First-principles data

Within DFT-r2SCAN, Pt2Si (I4/mmm) is found to have an a-axis resistivity at room temperature of 4.7 uOhm cm and a resistivity ρc at room temperature of 3.5 uOhm cm. Measurements on Pt2Si (I4/mmm) find a resistivity of 35.2 μΩ cm (film, 295 K, four-point probe).